First-principles data

Within LDA, rock-salt baria in Fm$\bar{3}$m is found to have a ν (Hill average) of 0.296, an isotropic aggregate V$_{P}$ of 4.737 km s⁻¹, a polycrystalline shear wave velocity of 2.549 km s⁻¹ and a Θ$_{D}$ (elastic) of 310.5 K. Measurements on it find a Poisson's ratio of 0.297 (isotropic average of measured elastic constants), a longitudinal speed of sound of 4.523 km/s (rock salt, 298 K, adiabatic, Hill average of single-crystal constants, ultrasonic pulse), a transverse speed of sound of 2.43 km/s (rock salt, polycrystal) and a Debye temperature of 370 K (rock salt, calorimetric, from very high temperature heat capacity). B1 strontium monosulfide (+1.2% isotropic strain within the (001) plane) was studied in PBEsol, where its ν (Hill average) equals 0.222, its isotropic aggregate V$_{P}$ equals 5.038 km s⁻¹, its polycrystalline shear wave velocity equals 3.010 km s⁻¹ and its Θ$_{D}$ (elastic) equals 330.1 K. Within PBEsol, WMoIrPt in Pmm2 is found to have a ν (Hill average) of 0.260, an isotropic aggregate V$_{P}$ of 5.618 km s⁻¹, a polycrystalline shear wave velocity of 3.201 km s⁻¹ and a Θ$_{D}$ (elastic) of 431.8 K. Al$_{3}$Pt in Pm$\bar{3}$n was studied in PBEsol, where its ν (Hill average) equals 0.341, its isotropic aggregate V$_{P}$ equals 5.160 km s⁻¹, its polycrystalline shear wave velocity equals 2.533 km s⁻¹ and its Θ$_{D}$ (elastic) equals 343.0 K.